DFT results

Compound & Symmetry & Case & expt. & Theory & Theoretical smallest direct gap [eV] \\
\hline
alpha-germanium(II) sulfide & - & - & smallest direct gap = 1.59 eV (single crystal, 295 K, photoreflectance) & HSE06@PBE & 1.814 \\
ordered ZnS0.6Se0.4 & R3m, #160 & (11-20)-oriented surface, 5.8 Å slab & - & PBE+D3 & 2.897 \\
ordered W0.5Mo0.5O3 & Pm, #6 & freestanding sheet, thickness 1 layer & - & rev-vdW-DF2 & 2.143 \\
rock-salt barium monoxide & Fm-3m, #225 & (001)-oriented surface, 11.2 Å slab & bulk BaO (NaCl type, Fm-3m): smallest direct gap = 3.98 eV (single crystal, 2 K, direct gap at X point) & HSE06@PBE & 3.457 \\
Al2PAs & R3m & - & - & HSE03 & 2.710 \\
S1 Se5 Sn3 & R3, #146 & freestanding sheet, thickness 1 layer & bulk S1 Se5 Sn3 (alloy, P-3m1): optical gap = 1.41 eV (300 K, piezoreflectance) & PBE+D3(BJ) & 1.223 \\
Cu2SnS3 & Cc & (010) surface, 17.5 Å film & - & PW91 & 0.197 \\
rock-salt gallium(III) nitride & Fm-3m, #225 & (001)-oriented surface, 8.5 Å slab & bulk GaN (hexagonal, P63mc): band gap = 3.4 eV & WC & 1.732 \\
magnesium ditantalate & P4_2/mnm, #136 & (001)-oriented surface, 18.4 Å slab & bulk MgTa2O6 (P42/mnm): band gap = 4.28 eV (absorption edge in optical transmission) & MS2 & 2.901 \\
ordered Sn0.5Ge0.25Si0.25 & R3m, #160 & (11-20)-oriented surface, d_slab = 4.3 Å, hydrogen termination & - & DFT (PBEsol) & 1.901 \\
ordered Ga0.5Al0.5Sb & Pmc2_1, #26 & (010)-oriented surface, 22.7 Å slab & - & HSE06@PBE & 1.129 \\
ordered SnS0.5Se1.5 & P2_1/m, #11 & freestanding sheet, number of layers: 3 & - & r2SCAN+D3(BJ) & 1.190 \\
RbInTe2 & I4/mcm & - & - & HSE06@PBE & 2.113 \\
Al3PAs2 & P3m1 & (11-20) surface, 9.9 Å film & - & HSE03 & 1.487 \\
SrCaPCl & P4/mmm & (110) surface, 6.1 Å film & - & hybrid DFT (HSE06) & 2.024 \\
M'-YTaO4 & P2/c & (010) surface, 5.4 Å film & bulk YTaO4 (C2/c): optical gap = 5.0 eV (single crystal, absorption edge from Tauc plots of polarized transmittance) & HSE06@PBE & 6.643 \\
Ga2Se3 & P6122 & (0001) surface, 16.0 Å film & bulk Ga2Se3 (α, sphalerite, F-43m): smallest direct gap = 2.1 eV & HSE06@PBE & 1.881 \\
Sn3S2Se4 & C2/m & sheet, 1 layer & - & HSE06@PBE & 2.080 \\
Cs2 Ni3 Se4 & Fmmm, #69 & - & - & HSEsol & 2.268 \\
Al1 H1 Sn1 Sr1 & P3m1, #156 & (11-20)-oriented surface, 8.9 Å slab & - & SCAN & 0.675 \\
SnSiGe2 & R3m & (11-20) surface, 4.1 Å film, hydrogen-capped & - & DFT (r2SCAN) & 2.261 \\
As1 Ga3 P2 & I-4m2, #119 & (100)-oriented surface, 7.7 Å slab & - & HSE06@PBE & 2.339 \\
ordered Sc0.5Al0.5N & P4/mmm, #123 & (110)-oriented surface, 15.0 Å slab & - & hybrid DFT (HSE06) & 2.274 \\
digold trioxide & Fdd2, #43 & (010)-oriented surface, 12.8 Å slab & - & PBE+D4 & 0.295 \\